DFT results

Formula & Space group & Case & Method & Remark & Result & observed \\
\hline
Ca2YAgSe4 & P2/m & - & GGA-PBEsol & - & bulk modulus B0 60 GPa & - \\
tetragonal TaNb2Si2 & P4/mbm & - & GGA-PBEsol & - & C33 315.9 GPa; C44 142.4 GPa; maximum phonon frequency at Γ (simulation cell) 474.2 cm⁻¹; Poisson's ratio (Voigt–Reuss–Hill average) 0.254; longitudinal wave speed cL in a polycrystal 6.473 km/s; S-wave velocity of the polycrystalline material 3.720 km/s & - \\
trigonal RuCo3Ni2 & P3m1 & - & optB88-vdW & - & D(E) averaged from about 0.2 eV below to about 0.2 eV above EF 1.226 states/eV per atom; spin polarisation in the vicinity of the Fermi level -49.71 %; largest single-site spin moment (m_max) 1.653 Bohr magnetons & - \\
Zr2InAl & P4/mmm & -1% biaxial strain in the (100) plane & HISS & - & atomic volume 20.2 Å^3/atom & - \\
AlSb & P63/mmc & -2% biaxial strain in the (0001) plane & HSE & - & lowest q = 0 optical phonon frequency ν_opt (minus sign if imaginary) 102.8 cm⁻¹ & - \\
rhombohedral Pb4HgSSe4 & R3m & - & GGA-PBEsol & - & ΔEf -0.28 eV atom⁻¹ & - \\
orthorhombic ordered Hf0.25Zr0.75N & Pmmm & - & r²SCAN & - & atomic volume 11.9 Å^3/atom & - \\
rhombohedral Ti3Mg2 & R-3m & -2.4% biaxial (0001) strain at constant perpendicular cell length & WC & - & D(E) averaged from about 0.2 eV below to about 0.2 eV above EF 1.269 states/eV per atom; spin polarisation in the vicinity of the Fermi level 2.41 %; largest single-site spin moment (m_max) 0.683 Bohr magnetons & - \\
LiAlSe2O8 & C2/m & - & DFT-LDA & - & computed smallest direct gap 3.246 eV & - \\
rhombohedral Ba2AgCu2 & R-3m & - & GGA-PBEsol & - & computed VBM–CBM gap 0.00 eV & - \\
hexagonal Hf2GeN & P63/mmc & - & rev-vdW-DF2 & - & D(E) averaged from about 0.2 eV below to about 0.2 eV above EF 0.357 states/eV per atom & - \\
wurtzite-derived Mg2PN3 & - & - & GGA-PBEsol & - & computed VBM–CBM gap 3.59 eV & optical gap 5.0 eV (at an unstated temperature, by diffuse reflectance spectroscopy) \\
ZnAl4As4S & R3m & on the lattice of ZnGa4As4S & r²SCAN & - & computed smallest direct gap 1.915 eV & - \\
cubic Ru4Ni3PdP4 & P-43m & - & GGA-PBEsol & - & ΔEf -0.56 eV atom⁻¹ & - \\
trigonal InCdGaF6 & P312 & - & r²SCAN & - & atomic volume 17.1 Å^3/atom & - \\
monoclinic In3Ga3Sb5P & Cm & - & optB88-vdW & doubtful: it includes the strain energy of another functional's geometry & ΔEf -0.09 eV atom⁻¹ & - \\
SrPtSn2Si & I4mm & - & HSE & - & lowest q = 0 optical phonon frequency ν_opt (minus sign if imaginary) 86.46 cm⁻¹ & - \\
tetragonal ordered LiMg0.5Zn0.5Sb & P-4m2 & - & HSE & - & atomic volume 22.9 Å^3/atom & - \\
monoclinic Mg2GaAl2 & P2/m & - & mBEEF & - & D(E) averaged from about 0.2 eV below to about 0.2 eV above EF 0.384 states/eV per atom & - \\
orthorhombic ZrGeO4 & Cmmm & - & r²SCAN & - & electron effective mass m* 0.40 m₀ & - \\
tetragonal Sr2CdO3 & I4/mmm & - & LDA (VWN) & - & electron effective mass m* 0.31 m₀ & - \\
tetragonal MgNiP & I4/mmm & - & PET-OMat-S (machine-learned potential) & - & Voigt–Reuss–Hill shear modulus 51.77 GPa; Hill Young's modulus EH 133.7 GPa; C11 173.4 GPa; C12 74.37 GPa; C13 68.93 GPa; C33 191.1 GPa & - \\
TaVIr6Al4 & I4/mmm & +1.2% uniaxial strain along [001] & r²SCAN & - & atomic volume 13.9 Å^3/atom & - \\
tetragonal CdSb2 & I4122 & +1.5% (110) biaxial strain & DFT-LDA & - & computed VBM–CBM gap 0.00 eV & - \\